Calculated properties

| compound | space group | case | method | remark | result | experiment |
|---|---|---|---|---|---|---|
| antifluorite dilithium sulfide | - | at 15 GPa | GGA-PBE | - | calculated smallest direct gap 5.086 eV | - |
| ordered Zr0.5Hf0.5N | P-6m2, no. 187 | - | MACE-MPA-0 (machine-learned potential) | - | shear modulus (Hill average) 150.2 GPa; Young's modulus (Hill average) 375.1 GPa; elastic constant C11 462.8 GPa; elastic constant C12 138.9 GPa; elastic constant C13 131.9 GPa; elastic constant C33 507.3 GPa | - |
| Na2HgO2 | I4/mmm | -1.5% biaxial strain in the (001) plane | PET-OMat-S (machine-learned potential) | - | volume 15.7 Å³/atom | unstrained Na2HgO2 (I4/mmm): volume 15.58 Å³/atom (diffraction) |
| CuIn2 | P-3m1, no. 164 | - | GGA-PBEsol | without LO-TO splitting | top optical phonon 179 cm-1 | - |
| zinc-blende beryllium selenide | F-43m, no. 216 | -2.25% biaxial strain in the (001) plane | GGA-PBEsol | - | bulk modulus 89 GPa | unstrained BeSe (zinc blende (B3), F-43m): bulk modulus 92.2 GPa (powder, 300 K) |
| Mo3NbN4 | P4/mmm | on the lattice of Ti3NbN4 | GGA-PBEsol | - | density of states within about 0.2 eV of the Fermi level 0.607 states/eV per atom | - |
| platinous sulfide | P4_2/mmc, no. 131 | -1.5% biaxial strain in the (001) plane | GGA-PBEsol | without LO-TO splitting | top optical phonon 478 cm-1 | - |
| D022 NbAl3 | I4/mmm | +2% uniaxial strain along [110], other dimensions held | GGA-PBEsol | - | mean distance to the nearest neighbour 2.704 Å; shortest distance from Al to its first shell of neighbours 2.704 Å; longest distance from Al to its first shell of neighbours 2.884 Å | - |